First-principles data

MoV$_{10}$ [#12] | MACE-MPA-0 (machine-learned potential) | formation energy: 0.0 eV per atom
Mg5Rh6Cu [Immm] | PET-MAD-S 1.6 (machine-learned potential) | formation energy: -0.4 eV per atom
Al$_{4}$RhY$_{2}$Ge$_{2}$ [#139] | SevenNet-0 (machine-learned potential) | formation energy: -0.8 eV per atom
TiZrHfSiO$_{8}$ [#82] | DFT (PBEsol) | formation energy: -3.3 eV per atom
RbGeVCl$_{6}$ [#149] | DFT (PBEsol) | formation energy: -1.3 eV per atom
TiNbAl6 [C2/m] | DFT (PBEsol) | formation energy: -0.4 eV per atom
GaAl$_{3}$Cu$_{2}$Pt$_{8}$La$_{2}$ [#6] | PET-OMat-S (machine-learned potential) | formation energy: -0.9 eV per atom
monoclinic Ga4TeSeS2 [Pm] | r2SCAN+D3(BJ)-ATM | formation energy: -0.7 eV per atom
NbW2Mo [Fm-3m] | hybrid DFT (HSE06) | formation energy: -0.1 eV per atom
CsCuBr3 [I4/mmm] | TM (remark: doubtful: it includes the strain energy of another functional's geometry) | formation energy: -1.1 eV per atom
ZnRhSr [#62] | DFT (PBEsol) | formation energy: -0.3 eV per atom
BiScSe$_{3}$ [#11] | hybrid DFT (HSE06) | formation energy: -1.2 eV per atom
Al$_{2}$HfSr$_{3}$O$_{9}$ [#164] | mBEEF (remark: doubtful: it includes the strain energy of another functional's geometry) | formation energy: -3.1 eV per atom
Sc$_{4}$SbAs$_{3}$O$_{12}$ [#160] | MACE-MPA-0+D3(BJ) (machine-learned potential) | formation energy: -2.6 eV per atom
Al$_{4}$In$_{3}$ScN$_{8}$ [#156] | DFT (r2SCAN) | formation energy: -1.0 eV per atom
Zn$_{2}$Au$_{3}$Pd$_{3}$Ca$_{8}$ [#42] | hybrid DFT (HSE06) (remark: doubtful: it includes the strain energy of another functional's geometry) | formation energy: -0.6 eV per atom
Mn3Fe4 [R3m] | DFT (PBEsol) (remark: not the ground state) | formation energy: 0.0 eV per atom
AlScY$_{2}$N$_{4}$ [#82] | DFT (r2SCAN) | formation energy: -1.6 eV per atom
RbNa2Bi [Fm-3m] | hybrid DFT (HSE06) | formation energy: -0.4 eV per atom
Ag$_{2}$TeS$_{3}$ [#9] | DFT (PBEsol) | formation energy: 0.0 eV per atom
AuRhFe$_{2}$ [#139] | AM05 (remark: doubtful: it includes the strain energy of another functional's geometry) | formation energy: 0.1 eV per atom
Ti2Ag [I4/mmm] | DFT (PBEsol) | formation energy: -0.1 eV per atom; vs expt.: formation enthalpy = -6.901 kJ/mol (powder, direct synthesis calorimetry)
La4Y4Sc [I4/mmm] | vdW-DF3-opt1 (remark: doubtful: it includes the strain energy of another functional's geometry) | formation energy: 0.0 eV per atom
NiYF$_{5}$ [#15] | DFT (r2SCAN) (remark: not the ground state) | formation energy: -3.5 eV per atom
ZnCd$_{4}$SeTe$_{4}$ [#119] | r2SCAN+SOC (remark: doubtful: it includes the strain energy of another functional's geometry) | formation energy: -0.6 eV per atom
Ni$_{2}$Se$_{3}$S [#12] | r2SCAN+rVV10 (remark: doubtful: it includes the strain energy of another functional's geometry) | formation energy: -0.4 eV per atom
Cu$_{3}$NiCo$_{2}$ [#156] | MS0 (remark: doubtful: it includes the strain energy of another functional's geometry) | formation energy: 0.0 eV per atom
AlInMg$_{6}$ [#123] | DFT (PBEsol) | formation energy: 0.0 eV per atom
Ag$_{2}$Au$_{2}$Sr [#139] | optB88-vdW (remark: doubtful: it includes the strain energy of another functional's geometry) | formation energy: -0.4 eV per atom
Mn2SnF6 [P-31m] | DFT (PBEsol) | formation energy: -2.2 eV per atom
NaGeP [#186] | DFT (r2SCAN) | formation energy: -0.4 eV per atom
Au$_{4}$Ba$_{2}$SiGeS$_{4}$Se$_{4}$ [#3] | hybrid DFT (HSE06) | formation energy: -0.9 eV per atom